Computed values

crystal & symmetry & case & measured & theory & remark & result \\
\hline
LiZnGe & F4̄3m & - & - & HSE & - & elastic stiffness coefficient c44 2.54 GPa; polycrystalline Poisson's ratio ν (Hill average) 0.469; longitudinal sound velocity vl (polycrystalline) 3.201 km s⁻¹; shear sound speed (polycrystalline) 0.774 km s⁻¹; Debye temperature ΘD from the average sound velocity 103.3 K \\
Cs₃AgBr₂ & I4/mmm & - & - & GGA-PBEsol & - & lowest zone-center optical phonon frequency (negative if imaginary) 18.11 cm^-1; average ε∞ 3.544; orientationally averaged refractive index in the long-wavelength limit 1.883 \\
Y₃PdHg₂ & P3̄m1 & - & - & r²SCAN & - & formation energy from the elements -0.69 eV per atom \\
wurtzite indium antimonide & P6₃mc & +3% shear strain between [0001] and [1-100] & unstrained InSb (zinc blende, F-43m): highest zone-centre phonon 180 cm⁻¹ (Raman spectroscopy) & PBEsol+D3(BJ) & without LO-TO splitting & highest-frequency Γ mode without LO–TO splitting 183 cm^-1 \\
LiAgO₂ & C2/c & - & - & GGA-PBEsol & without LO-TO splitting & highest-frequency Γ mode without LO–TO splitting 582 cm^-1 \\
KNa₂H₂F & Amm2 & - & - & HSE & - & calculated band gap Eg 4.68 eV \\
TiAu₄ & I4/m & +2.4% biaxial strain in the (110) plane & - & HSE & - & calculated band gap Eg 0.00 eV \\
Mg₃AgCu₂ & P4/mmm & - & - & GGA-PBEsol & - & elastic stiffness coefficient c33 92.22 GPa; elastic stiffness coefficient c44 65.83 GPa; Drude plasma energy ħω_p averaged over directions 8.150 eV; free-carrier plasma energy in the ab plane 8.216 eV; ħω_p,c 8.018 eV; orientation-averaged ρλ product 8.954 10⁻¹⁶ Ω m² \\
Ca₂In₃GaTe₈ & Pm & +3.6% biaxial strain in the (010) plane & - & GW (G0W0@r²SCAN) & - & calculated Eg (direct) 1.975 eV \\
aluminum arsenate & Cmcm & - & AlAsO4 (P3121): formation enthalpy -1431.1 kJ/mol (298.15 K) & r²SCAN & - & formation energy from the elements -2.18 eV per atom \\
Hf₂ZrMoC₄ & Pmmm & - & - & BEEF-vdW & doubtful: the average over energy may be far from the value at the Fermi level itself, and can even change the other way & electronic density of states near the Fermi level (within about 0.2 eV) 0.382 states/eV per atom \\
lithium indium oxide & P3m1 & - & - & r²SCAN & doubtful & hole effective mass mh* harmonically averaged over directions 1.265 mₑ \\
PdAgSn₄ & P4/mmm & - & - & GGA-PBEsol & - & electronic density of states near the Fermi level (within about 0.2 eV) 0.421 states/eV per atom; Drude plasma energy ħω_p averaged over directions 6.591 eV; free-carrier plasma energy in the ab plane 6.310 eV; ħω_p,c 7.122 eV; orientation-averaged ρλ product 11.30 10⁻¹⁶ Ω m²; ab-plane ρ × λ 12.00 10⁻¹⁶ Ω m² \\
CdMgSSe & Cm & - & - & PET-OMat-S (machine-learned potential) & - & lowest zone-center optical phonon frequency (negative if imaginary) 38.51 cm^-1 \\
nickel monoboride & Pnma & - & - & WC & - & electronic density of states near the Fermi level (within about 0.2 eV) 0.412 states/eV per atom \\
sodium ozonide & P2₁ & -1% uniaxial strain along [001] & - & DFT-LDA & - & electronic density of states near the Fermi level (within about 0.2 eV) 1.135 states/eV per atom \\